- Ca3GeO5 (P-43m), on the lattice of Sr3GeO5: RS-DDH theoretical smallest direct gap 4.636 eV
- ordered Si1.5Ge0.5C (Cmc2_1), +0.5% uniaxial strain along [100]: DFT-HSE06 theoretical smallest direct gap 2.200 eV, hole eff. mass (directional harmonic avg.) 0.618 m0, elastic strain energy 0.328 meV atom⁻¹, σ_uniaxial (tensile > 0) 1.645 GPa
- BaTiSn2O6 (P4mm), on the lattice of BaZrSn2O6: OFR2 theoretical smallest direct gap 2.130 eV
- ordered GaP0.8Sb0.2 (R3m): rMS-RPBEl (remark: doubtful: the gap is so narrow that the bands may be crossed or inverted) theoretical smallest direct gap 0.116 eV
- GeH4 (germanium tetrahydride) (C2/c), at 2 GPa: GW (G₀W₀@HSE06) theoretical smallest direct gap 8.760 eV
- InNbO4 (P2/c), +1% uniaxial strain along [010]: evGW@r2SCAN theoretical smallest direct gap 5.524 eV, median optical excitation energy 9.585 eV
- Ca3Ga2O6 (I4/mmm), +2% uniaxial strain along [100], other dimensions held: PBEsol+D3 theoretical smallest direct gap 2.236 eV
- famatinite-type In3GaAs4 (I-42m), +3% uniaxial strain along [001], other dimensions held: CAM-B3LYP theoretical smallest direct gap 2.266 eV [measured: unstrained In0.75Ga0.25As (alloy, F-43m): band gap 0.57 eV (12 K, band-to-band photoluminescence peak)]
- Ba4Bi2S (I4/mmm), at 4.5 GPa: PBE0 theoretical smallest direct gap 1.615 eV
- K4Ta3NbO12 (Im-3m): AM05 theoretical smallest direct gap 1.968 eV
- C4H20Cl6Ir2O6 (P-1): r2SCAN+rVV10+SOC theoretical smallest direct gap 2.366 eV
- C18H12N2S2 (P-1), at 2 GPa: DFT (LDA) theoretical smallest direct gap 0.562 eV
- As2Te3 (Pnma): r2SCANh (remark: doubtful) theoretical smallest direct gap 0.845 eV [measured: As2Te3 (monoclinic, C2/m): band gap 1.0 eV (0 K)]
- Cd3PbS2Te2 (Pm): DFT-PBEsol (remark: doubtful: the gap is so narrow that the bands may be crossed or inverted) theoretical smallest direct gap 0.601 eV
- Cu2CdSnSeS3 (P1): B3PW91 theoretical smallest direct gap 1.219 eV
- BiSeI (bismuth selenoiodide) (P2_1/m), -1% biaxial strain in the (100) plane: HSE06+D3(BJ) theoretical smallest direct gap 2.137 eV [measured: BiSeI (Pnma): smallest direct gap 1.39 eV (film, room-temperature photoluminescence peak)]